DFT results

1. Fe8N, film, in (101) orientation,, around 8 Å in thickness: r2SCAN net moment 2.37 μB per atom
2. RuPt6Pd (space group P4/mmm), neutral platinum vacancy (V_Pt) (next to 8 Pt and 4 Ru), 32-atom supercell: r2SCAN+SOC density of states within about 0.4 eV of the Fermi level 1.194 states/eV per atom
3. TlFeBr4 (space group Pnna), (001) surface plane, 15.2 Å thick layer: HSE06 (remark: not the ground state) electron affinity 4.84 eV
4. Fe2Pd8Al (space group C2/m), (001) surface plane, 17.4 Å thick layer: r2SCAN work function 4.43 eV
5. Ir2AuZn3 (space group P4/mmm), (110) surface plane, 6.5 Å thick layer: r2SCAN computed band gap 0.00 eV
6. FeCo8Ni3 (space group P-31m), (10-10) surface plane, 11.1 Å thick layer: r2SCAN+rVV10 computed band gap 0.00 eV
7. MnCo4Al5 (space group P4/mmm), (110) surface plane, 4.0 Å thick layer: HISS density of states within about 0.2 eV of the Fermi level 0.172 states/eV per atom, spin polarisation near the Fermi level 24.57 %, largest spin moment on one atom 4.080 μB
8. Zr2Ta3Ir (space group P63/mmc), (10-10) surface, 14.3 Å film: r2SCAN work function 3.88 eV
9. SrS3 (space group P-42_1m), (100) surface plane, 10.0 Å thick layer: evGW0@PBEsol computed band gap 3.33 eV
10. MnZn2WO6 (space group R3), bismuth-for-manganese substitution (Bi_Mn), 1 of 4 replaced: r2SCAN+rVV10 (remark: not the ground state; doubtful: it includes the strain energy of another functional's geometry) substitution energy 3.63 eV
11. URuB4 (space group Cmmm), (010) surface plane, 4.7 Å thick layer: r2SCAN+rVV10 work function 3.33 eV
12. Ag2AuGaF6 (space group C2/m), (010) surface plane, 4.3 Å thick layer: HSE06 ionization potential 7.30 eV
13. W2Mo (space group Cmcm), (001) surface plane, 6.7 Å thick layer: LDA (remark: doubtful: it includes the strain energy of another functional's geometry) surface energy 3.78 J/m²
14. FePbO3 (space group R-3): rVV10 (remark: doubtful) energy of formation -1.35 eV per atom
15. NaCl-type SnSe: SCAN+rVV10 computed gap between filled and empty levels 0.000 eV
16. SnHfGe2O7 (space group C2), gallium-for-germanium substitution (Ga_Ge), with 16.7% gallium: LDA net spin moment of the cell 1 μB, largest spin moment on one atom 0.257 μB
17. K2ScSbTe4 (space group P2/m): mBEEF energy of formation -1.02 eV per atom
18. CsCaInBr6 (space group P312): PBEsol elastic constant C33 12.19 GPa, elastic constant C44 5.02 GPa, Poisson's ratio (Hill average) 0.346, longitudinal speed of sound in a polycrystal 2.220 km/s, transverse speed of sound in a polycrystal 1.078 km/s, elastic Debye temperature 105.6 K
19. spinel ZnAl2Se4: MACE-MPA-0+D3(BJ) (machine-learned potential) volume 20.8 Å³ per atom [lab value: ZnAl2Se4 (I-4): volume 23.58 Å³/atom (diffraction)]
20. NaSO4 (space group P-1), (001) surface plane, 5.8 Å thick layer: LDA ionization potential 7.10 eV
21. MnAu9Ag2 (space group P4/mmm), neutral H interstitial, 24-atom cell: PBEsol+DMFT (remark: not the ground state) largest lasting moment of a d shell in the paramagnet 3.884 μB, largest instantaneous moment of a d shell 3.960 μB
22. ordered Hf0.8Zr0.2SSe (space group Cm): vdW-DF-C09 (remark: doubtful: it includes the strain energy of another functional's geometry) energy of formation -1.60 eV per atom
23. cubic perovskite BaNbO3 (space group Pm-3m), yttrium-for-barium substitution (Y_Ba), 1 of 8 replaced: HSE06 (remark: doubtful) substitution energy 1.54 eV
24. Tl2Pb2Se3 (space group P-1), cadmium-for-thallium substitution (Cd_Tl), 1 of 8 replaced: HSE06 computed widest gap near the Fermi level 0.728 eV, computed gap between filled and empty levels 0.000 eV